Calculated properties

GGA-PBE run on Ti3Mo3Al2C4 (P3m1), -1% biaxial strain in the (10-10) plane finished: lattice constant c = 18.51 Å, density = 6.006 g/cm³, mean distance to the nearest neighbour = 2.211 Å, shortest distance from Mo to its first shell of neighbours = 2.095 Å, longest distance from Mo to its first shell of neighbours = 2.220 Å, strain normal to the (10-10) plane = 0.642 %
GGA-PBE run on Ti6AlSiC4 (P-6m2), -2% uniaxial strain along [11-20] finished: lattice constant c = 18.25 Å, density = 4.402 g/cm³, mean distance to the nearest neighbour = 2.208 Å, shortest distance from C to its first shell of neighbours = 2.064 Å, longest distance from C to its first shell of neighbours = 2.210 Å, mean transverse strain = 0.402 %; vs experiment: unstrained Ti3Si0.5Al0.5C2 (alloy, P63/mmc): density = 4.35 g/cm³ (polycrystal, 298 K)
GGA-PBEsol run on PbMgLi2 (P63/mmc), (10-10) in-plane biaxial strain of -1.2% finished: lattice constant c = 8.538 Å, density = 4.700 g/cm³, mean distance to the nearest neighbour = 2.813 Å, shortest distance from Pb to its first shell of neighbours = 2.792 Å, longest distance from Pb to its first shell of neighbours = 3.188 Å, strain normal to the (10-10) plane = 0.482 %
GGA-PBEsol run on MnO (R-3m), +2% uniaxial strain along [11-20] finished: lattice constant c = 7.237 Å, density = 5.633 g/cm³, mean distance to the nearest neighbour = 2.161 Å, shortest distance from Mn to its first shell of neighbours = 2.161 Å, longest distance from Mn to its first shell of neighbours = 2.203 Å, mean transverse strain = -0.728 %; vs experiment: unstrained MnO (Fm-3m): density = 5.46 g/cm³ (298 K); unstrained MnO (rhombohedrally distorted rock salt, R-3m): a = 3.149, c = 7.591 Å (powder, neutron total scattering)
LDA run on Na4Ag4Se2TeS (I4mm), +1.6% uniaxial strain along [100] finished: lattice constant c = 14.12 Å, density = 5.627 g/cm³, mean distance to the nearest neighbour = 2.766 Å, shortest distance from Ag to its first shell of neighbours = 2.647 Å, longest distance from Ag to its first shell of neighbours = 3.271 Å, mean transverse strain = -0.508 %
r²SCAN run on LaYO3 (P3m1), +4.5% biaxial strain in the (10-10) plane finished: lattice constant c = 6.261 Å, density = 5.867 g/cm³, mean distance to the nearest neighbour = 2.299 Å, shortest distance from Y to its first shell of neighbours = 2.240 Å, longest distance from Y to its first shell of neighbours = 2.263 Å, strain normal to the (10-10) plane = -4.477 %
GGA-PBEsol run on Zn5MgO6 (P3m1), (10-10) in-plane biaxial strain of -1.5% finished: lattice constant c = 15.36 Å, density = 5.288 g/cm³, mean distance to the nearest neighbour = 1.964 Å, shortest distance from Mg to its first shell of neighbours = 1.954 Å, longest distance from Mg to its first shell of neighbours = 1.973 Å, strain normal to the (10-10) plane = 1.692 %
GGA-PBEsol run on HgZnS2 (P3m1), +0.5% biaxial strain in the (10-10) plane finished: lattice constant c = 6.611 Å, density = 6.145 g/cm³, mean distance to the nearest neighbour = 2.381 Å, shortest distance from Hg to its first shell of neighbours = 2.512 Å, longest distance from Hg to its first shell of neighbours = 2.523 Å, strain normal to the (10-10) plane = -0.546 %
PBE+D3(BJ) run on SnCuO2 (P4mm), uniaxially strained by -3% along [100] finished: lattice constant c = 4.113 Å, density = 5.916 g/cm³, mean distance to the nearest neighbour = 2.013 Å, shortest distance from Sn to its first shell of neighbours = 2.240 Å, longest distance from Sn to its first shell of neighbours = 2.269 Å, mean transverse strain = 1.475 %
GGA-PBE run on Al2CuCo (P4/mmm), uniaxially strained by +0.75% along [100] finished: lattice constant c = 5.946 Å, density = 5.848 g/cm³, mean distance to the nearest neighbour = 2.507 Å, shortest distance from Al to its first shell of neighbours = 2.479 Å, longest distance from Al to its first shell of neighbours = 3.165 Å, mean transverse strain = -0.275 %
GGA-PBEsol run on GaSc2YN4 (I4/mmm), (100) in-plane biaxial strain of -2% finished: lattice constant c = 8.650 Å, density = 5.562 g/cm³, mean distance to the nearest neighbour = 2.125 Å, shortest distance from Sc to its first shell of neighbours = 2.156 Å, longest distance from Sc to its first shell of neighbours = 2.336 Å, strain normal to the (100) plane = 1.398 %
GGA-PBEsol run on Mg4GeSiO8 (P3m1), (10-10) in-plane biaxial strain of +2.25% finished: lattice constant c = 4.980 Å, density = 3.502 g/cm³, mean distance to the nearest neighbour = 1.818 Å, shortest distance from Mg to its first shell of neighbours = 2.040 Å, longest distance from Mg to its first shell of neighbours = 2.323 Å, strain normal to the (10-10) plane = -1.615 %
r²SCAN run on Ga2InP3 (I-4m2), uniaxially strained by -2.4% along [100] finished: lattice constant c = 17.08 Å, density = 4.427 g/cm³, mean distance to the nearest neighbour = 2.388 Å, shortest distance from P to its first shell of neighbours = 2.356 Å, longest distance from P to its first shell of neighbours = 2.521 Å, mean transverse strain = 0.556 %
GGA-PBE run on CuCo (R-3m), uniaxially strained by -1.5% along [11-20] finished: lattice constant c = 12.75 Å, density = 8.946 g/cm³, mean distance to the nearest neighbour = 2.459 Å, shortest distance from Co to its first shell of neighbours = 2.459 Å, longest distance from Co to its first shell of neighbours = 2.566 Å, mean transverse strain = 0.441 %
GGA-PBEsol run on beta-Ge3N4, uniaxially strained by +1.2% along [1-100] finished: lattice constant c = 3.078 Å, density = 5.235 g/cm³, mean distance to the nearest neighbour = 1.838 Å, shortest distance from Ge to its first shell of neighbours = 1.836 Å, longest distance from Ge to its first shell of neighbours = 1.856 Å, mean transverse strain = -0.354 %; vs experiment: unstrained Ge3N4 (rhombohedral, R-3): density = 5.25 g/cm³ (pycnometry); unstrained Ge3N4 (β, P63/m): a = 8.028, c = 3.077 Å
GGA-PBE run on Cs2Cd3N2Se (P6/mmm) (remark: doubtful) finished: lattice constant c = 7.068 Å